Calculated properties

Within Boltzmann equation in r²SCAN, with Mg's mass set to 65.4, wurtz-stannite Cu₂MgSiS₄ (temperature: 300, mass of: Mg, mass: 65.4) is found to have an off-diagonal share of the phonon thermal conductivity at 300 K from r2SCAN Boltzmann transport with one atomic species assigned a different mass of 3.06 %, a relative weight of four-phonon processes in the scattering of heat-conducting phonons at 300 K after changing the mass of one atomic species (r2SCAN Boltzmann transport) of 12.6 %, a κ-weighted median phonon MFP at 300 K with mass substitution on one element (Boltzmann transport, r2SCAN meta-GGA) of 130.9 nm, a r2SCAN phonon thermal conductivity in the a direction at 300 K from Boltzmann transport theory with one element's mass artificially altered of 5.40 W/(m K), a b-axis lattice thermal conductivity at 300 K (BTE, r2SCAN) with the atomic mass of one element changed of 4.55 W/(m K) and a lattice thermal conductivity along the c axis at 300 K (BTE, r2SCAN, one element's mass modified) of 5.20 W/(m K).
YMg₂Pd₅ in I4/mmm was studied in r2SCAN meta-GGA, where its modulus of elasticity in shear equals 50 GPa and its modulus of elasticity in tension equals 133 GPa.
Within r²SCAN+rVV10, Ba₂SrSb₂ in P2₁/c is found to have a volume of 43.6 Å³/atom.
CaCu₂Si₂(112) in I4/mmm was studied in DFT (PBEsol), where its electron work function equals 4.31 eV.
Within r²SCAN+rVV10, ZnScGaO₄ in R3m is found to have a static dielectric constant ε_0 of 14.1.
Within HSE06 hybrid DFT, delafossite AgScO₂ in R3̄m is found to have a magnetic moment of 0.00 Bohr magnetons per atom.
Within HSE06 hybrid DFT, KLi₃TiO₄ in P1̄ is found to have a calculated electronic band gap of 6.46 eV.
In₄Sb₃P in P4̄3m was studied in r²SCAN+rVV10, where its r2SCAN-BTE phonon thermal conductivity at 300 K, maximised over all directions equals 10.31 W/(m K).
Within G0W0@r²SCAN, Mg₇SiN₆ in Ibam is found to have a calculated direct QP gap (G₀W₀+SOC) of 3.55 eV and a calculated ΔE_g (direct minus fundamental, SOC-corrected G0W0) of 0.20 eV.
Within r²SCAN+rVV10, Na₄As₃ in Cmcm is found to have a modulus of elasticity in shear of 18 GPa and a modulus of elasticity in tension of 44 GPa.
Within HSE06, on the structure from r²SCAN, boron carbide in Cm is found to have an ε_∞ (HSE06) of 6.50.
Within r2SCAN meta-GGA, Fe₄GaAl₃(001) in Pmmm is found to have a specific surface energy of 1.71 J/m².
In experiments on BaNb2O6 (phase not stated), the density is 5.44 g/cm³. In experiments on BaNb2O6 (C2221), the band gap is 3.77 eV (powder, diffuse reflectance). barium metaniobate in Pbam was studied in HSE06 hybrid DFT, where its calculated minimum direct band gap equals 4.73 eV, its calculated SOC-corrected band gap equals 4.14 eV, its density ρ equals 5.60 g/cm^3 and its energy relative to competing phases equals -52 meV atom⁻¹.
Within r2SCAN meta-GGA, Zr₃GaN in Cmcm is found to have an electrical resistivity at 300 K of 33.3 uOhm cm.
Within r2SCAN meta-GGA, Ca₂HoMoO₆ in P2₁/c is found to have a density ρ of 5.66 g/cm^3 and an energy relative to competing phases of 44 meV atom⁻¹.
Ag₂ZnGeSeS₃ in Cm was studied in r2SCAN meta-GGA, where its lattice contribution to the thermal conductivity along a at 300 K (Boltzmann transport, r2SCAN functional) equals 1.04 W/(m K), its b-axis lattice thermal conductivity at 300 K from the Boltzmann transport equation with r2SCAN equals 1.09 W/(m K), its lattice thermal conductivity κ_L in the c direction at 300 K from the phonon BTE with the r2SCAN functional equals 0.83 W/(m K), its phonon mean free path at 50% cumulative lattice thermal conductivity at 300 K (BTE, r2SCAN) equals 5.6 nm, its lattice contribution to the thermal conductivity at 300 K (directional average, single isotope per element, r2SCAN + BTE) equals 0.96 W/(m K) and its r2SCAN four-phonon scattering fraction for heat-carrying modes at 300 K equals 24.4 %.
Within r²SCAN+rVV10, double perovskite Sr₂CaWO₆ in P2₁/c is found to have a ΔH_f of -3.11 eV per atom.
Os₂Be₂Al in P4/mbm was studied in OFR2, where its volume equals 11.0 Å³/atom.
Pb₃GeO₈ in Immm was studied in r2SCAN meta-GGA, where its ΔH_f equals -1.11 eV per atom.
Within Boltzmann equation in r²SCAN, Mg₆TiO₈ in Fm3̄m is found to have an off-diagonal share of κ_lat at 300 K with the r2SCAN meta-GGA of 5.79 %, an anisotropy factor κ_lat(max)/κ_lat(min) at T = 300 K from the BTE with the r2SCAN meta-GGA of 1.00, a minimum principal component of κ_ph(300 K) from the BTE at the r²SCAN level of 12.59 W/(m K), a mean fractional phonon linewidth ⟨Γ/ω⟩ at T = 300 K from r²SCAN of 1.4 % and an average lattice thermal conductivity at 300 K from the Boltzmann transport equation with r2SCAN of 12.59 W/(m K).
In₃AlO₆ in R3̄ was studied in HSE06 hybrid DFT, where its magnetic moment equals 0.00 Bohr magnetons per atom.
La2PtO4 in Cmce was studied in r2SCAN meta-GGA, where its volume equals 15.3 Å³/atom.
Within r²SCAN+rVV10, Cs₃HgI₅ in Pbca is found to have a calculated electronic band gap of 2.44 eV.
Within r2SCAN meta-GGA, Ba₁₁(CN₂)₂N₆ in P4₂/mnm is found to have a magnetic moment of 0.00 Bohr magnetons per atom.